Simulation summary

- rock-salt NaCl [Fm-3m], at 4 GPa: r²SCAN volume 19.5 Å³ per atom [experiment: NaCl (Fm-3m) at ambient pressure: volume 22.42 Å³/atom (295 K, diffraction)]
- sodium yttrium fluoride [R-3m], uniaxial [0001] strain of +1%: HSE06 theoretical smallest direct gap 8.821 eV
- Li4Cl3Br [C2/m], (001) biaxial strain, ε = +3%: HSE06@PBE theoretical band gap 6.65 eV
- rock-salt indium(III) nitride: PBE+rVV10L bulk modulus 166 GPa [experiment: bulk modulus 170 GPa (rocksalt)]
- Li2TaSbO6 [R3]: mBJ theoretical band gap 4.37 eV
- SrScGeH [P-6m2]: PBEsol lowest optical phonon at the zone centre (negative if imaginary) 101.5 cm⁻¹
- ZnSnO2 [P4mm]: HSE06@PBE theoretical smallest direct gap 2.635 eV
- platinum: PBE elastic constant C44 60.57 GPa [experiment: C44 76.5 GPa (fcc)]
- NaPt3Al [P6/mmm], +2% uniaxial strain along [0001], other dimensions held: PBE energy relative to the unstrained cell 3.959 meV/atom, uniaxial stress, positive in tension 3.558 GPa
- Nb3CN2 [Immm]: PET-OMat-S (machine-learned potential) bulk modulus 277 GPa
- LiSrLaNb3O9 [P3m1]: SevenNet-0 (machine-learned potential) volume 13.5 Å³ per atom
- Ru3Ir2Co [C2/m], +0.5% biaxial strain in the (100) plane: PBEsol lattice constant a 8.785 Å, lattice constant b 2.673 Å, lattice constant c 7.467 Å, density 15.67 g/cm³, mean distance to the nearest neighbour 2.605 Å, shortest distance from Co to its first shell of neighbours 2.593 Å
- In2GaSb2Bi [Imm2]: MACE-MPA-0 (machine-learned potential) energy of formation -0.07 eV per atom
- rock-salt silver(I) chloride [Fm-3m], (111) biaxial strain, ε = -1%: GFN1-xTB (tight binding) volume 21.7 Å³ per atom [experiment: unstrained AgCl (Fm-3m): volume 21.33 Å³/atom (diffraction)]
- hcp cobalt, +2% axial strain along [0001] at fixed cross-section: LDA theoretical band gap 0.00 eV [experiment: unstrained Co (P63/mmc): band gap 0 eV (a metal, no gap)]
- zirconium diselenide [P42/nmc]: r²SCAN volume 24.1 Å³ per atom
- Ge3Ta5C5Sn3 [P3m1]: rev-vdW-DF2 density 8.987 g/cm³, mean distance to the nearest neighbour 2.232 Å, lattice constant a 3.333 Å, lattice constant c 29.55 Å, mean distance from the Ta site to its first shell of neighbours 2.226 Å
- KLiSe [P4/nmm], uniaxial [100] strain of +1.6%: r2SCAN+D3(BJ) static permittivity 7.5
- BaSrHfZrO6 [F-43m]: HSE06@PBE theoretical band gap 5.23 eV
- L10 PtPd: MACE-MPA-0 (machine-learned potential) (remark: without LO-TO splitting) top optical phonon 190 cm⁻¹
- GaAl3N4 [P3m1], (0001) biaxial strain, ε = -1.5%: GW (G0W0 from PBE) theoretical band gap 4.89 eV [experiment: Al0.75Ga0.25N (alloy, wurtzite, P63mc): band gap 5.25 eV (film, 300 K, deep-UV photoluminescence)]
- Sr2HfPbO6 [Amm2]: PBEsol mean electron mass 0.26 electron masses
- niobium mononitride [I41md]: PBE (remark: without LO-TO splitting) top optical phonon 574 cm⁻¹
- molybdenum trisulphide [Pm-3m]: PBE theoretical band gap 0.00 eV